Computed values

B2 CuPd
functional: hybrid DFT (HSE06)
mean density of states in a window of roughly ±0.4 eV centred on E$_F$: 0.324 states/eV per atom

CsO$_2$Sc (P4/nmm)
functional: DFT (r2SCAN)
electron band mass: 1.06 m_e

MoN$_2$Zr (P312)
functional: DFT (r2SCAN)
theoretical density: 8.053 g cm⁻³
average nearest-neighbour interatomic distance: 2.222 Å
cell length a: 5.146 Å
c: 5.804 Å
mean bond length between the Zr site and its 6 nearest neighbours: 2.273 Å

HfCuGe (P63/mmc)
functional: DFT (r2SCAN)
volume per atom: 16 A^3/atom

AgAsBa (P$\bar{6}$m2)
functional: DFT-LDA
bulk modulus B$_0$: 59 GPa

SnSi3 (R3m)
functional: QSGW
calculated E$_{gap}$: 0.8 eV

SnCd3Te4 (I-42m)
functional: PET-OMAD-S (machine-learned potential)
formation energy per atom: -0.2 eV per atom

ordered Mg$_{0.6}$Zn$_{0.4}$S (R$\bar{3}$m)
functional: MACE-MPA-0 (machine-learned potential)
lowest zone-center optical phonon frequency (negative if imaginary): 57.35 cm-1

Mg3AlGaSe6 (R3m), +3% uniaxial strain along [1-100]
functional: r2SCAN+D3(BJ)
remark: without LO-TO splitting
highest-frequency Γ mode without LO–TO splitting: 366 cm-1

GeSSc$_2$Te$_3$ (R3m), +1% equibiaxial strain in (0001), other strain components zero
functional: DFT (r2SCAN)
mean density of states in a window of roughly ±0.2 eV centred on E$_F$: 0.250 states/eV per atom

Al$_2$Y (P6/mmm)
functional: DFT (PBEsol)
formation energy per atom: -0.5 eV per atom
experiment: Al2Y (Fd-3m): formation enthalpy -160.4 kJ/mol, or -0.5542 eV/atom (Calvet calorimetry)

Rh2ZnAl (Fm-3m)
functional: HISS
mean density of states in a window of roughly ±0.2 eV centred on E$_F$: 0.199 states/eV per atom
Fermi velocity averaged over the Fermi surface: 10.98 10⁵ m/s

Mg$_5$Te$_6$Zn (P$\bar{3}$1m)
functional: OFR2
formation energy referenced to the P63/mmc phases of MgTe and ZnTe: 12.70 meV per atom

AuCa$_2$Co$_3$ (R$\bar{3}$m)
functional: DFT (r2SCAN)
theoretical density: 7.339 g cm⁻³
average nearest-neighbour interatomic distance: 2.717 Å
cell length a: 5.053 Å
c: 13.93 Å
mean bond length between the Co site and its 6 nearest neighbours: 2.598 Å

AgBaGaZn$_2$ (I4mm)
functional: HSEsol
highest Γ-point phonon frequency of the simulation cell: 187.7 cm-1

K$_3$ORb$_3$Se$_2$ (Fmm2)
functional: DFT (r2SCAN)
electron band mass: 0.34 m_e

Si$_6$TaV$_2$ (C222)
functional: MACE-MPA-0 (machine-learned potential)
Voigt–Reuss–Hill shear modulus: 149.4 GPa
Hill Young's modulus E$_H$: 363.4 GPa
VRH Poisson's ratio: 0.217
polycrystalline longitudinal elastic wave velocity v$_l$: 8.131 km/s
polycrystalline transverse sound velocity: 4.890 km/s
θ$_D$^el: 679.1 K

O$_2$Ti (Fd$\bar{3}$m)
functional: DFT (r2SCAN)
theoretical density: 1.825 g cm⁻³
average nearest-neighbour interatomic distance: 1.807 Å
cell length a: 8.346 Å
mean bond length between the Ti site and its 4 nearest neighbours: 1.807 Å
experiment: O2Ti (rutile, P42/mnm): density 4.25 g/cm³

Cd$_2$MgSeTe$_2$ (P3m1)
functional: DFT (r2SCAN)
electron band mass: 0.12 m_e

B$_2$F$_8$Ta (C2/m)
functional: rVV10
lowest zone-center optical phonon frequency (negative if imaginary): 47.99 cm-1

S$_2$SnSr (P4/mmm)
functional: TASK
directional harmonic mean hole mass ⟨1/m$_h$*⟩⁻¹: 0.082 m_e

InNZr$_2$ MAX phase
functional: r2SCAN+SOC
volume per atom: 17 A^3/atom

B$_3$Ca$_5$FO$_9$ (Cm)
functional: HSE06+BSE
binding energy E$_b$ of the lowest-energy direct exciton: 0.826 eV
n at 589 nm including e–h interaction: 1.746

CGaSc$_2$ MAX phase
functional: hybrid DFT (HSE06)
volume per atom: 17 A^3/atom